Simulation summary

Formula	Space group	System	Theory	Remark	Result	experiment
Cu2Al3	P-3m1	-	MACE-MPA-0 (machine-learned potential)	-	V/N 15 Å³/atom	-
Al2AsP	P-4m2, no. 115	-	LDA	without LO-TO splitting	highest Γ-point phonon frequency 420 1/cm	-
Zn4As2S	P4/mmm	-	PET-OMat-S (machine-learned potential)	-	V/N 20 Å³/atom	-
IrPdGeSi	Pm, no. 6	-	LDA	-	V/N 15 Å³/atom	-
CoRu	P63/mmc, no. 194	-	LDA	-	near-Fermi-level density of states (DOS, window half-width ≈ 0.2 eV) 1.481 states/eV per atom; spin polarization P close to the Fermi level -12.44 %; largest local spin magnetic moment μ_spin 1.084 Bohr magnetons	-
GaSb	R-3m, no. 166	-	PBEsol	-	cell parameter a 3.234 Å; unit-cell edge length c 15.18 Å; density 6.936 g/cm³; mean nearest-neighbour (NN) spacing 3.145 Å; shortest Ga–X distance (X any atom) 3.145 Å	GaSb (F-43m): density = 5.6 g/cm³ (solid at its melting point)
Pt2GeSi	Pmn21, no. 31	-1.5% biaxial strain parallel to (010)	PBE	-	distance from germanium to the furthest atom in its first coordination sphere 3.000 Å; out-of-plane strain normal to (010) 1.828 %	-
Co-åkermanite (Ca2CoSi2O7)	-	ferromagnetic configuration	PBE	-	enthalpy of formation -2.6 eV atom⁻¹	-
Cd4SSe2Te	Pm	-	PBEsol	-	minimum first-shell distance around Te 2.766 Å; distance from tellurium to the furthest atom in its first coordination sphere 2.796 Å	-
WMoTe4	P-6m2, no. 187	-	PBE+D3(BJ)	-	V/N 24 Å³/atom	-
CrB-type YbSi	Cmcm, no. 63	-	PET-OMat-S (machine-learned potential)	-	enthalpy of formation -0.8 eV atom⁻¹	formation enthalpy = -102.2 kJ/mol (298 K, Knudsen effusion mass spectrometry and weight loss)
NiGeS2	P-3m1, no. 164	-	MACE-MPA-0 (machine-learned potential)	-	enthalpy of formation -0.1 eV atom⁻¹	-